{"compound": "AlCu", "space_group": "R3̄m", "method": "DFT (PBEsol)", "incompressibility [GPa]": 121}
{"compound": "lime (calcium oxide)", "method": "DFT (PBEsol)", "remark": "without LO-TO splitting", "maximum zone-center phonon frequency (no LO-TO splitting) [cm⁻¹]": 277, "measured": "highest zone-centre phonon = 295 cm⁻¹ (infrared dielectric response)"}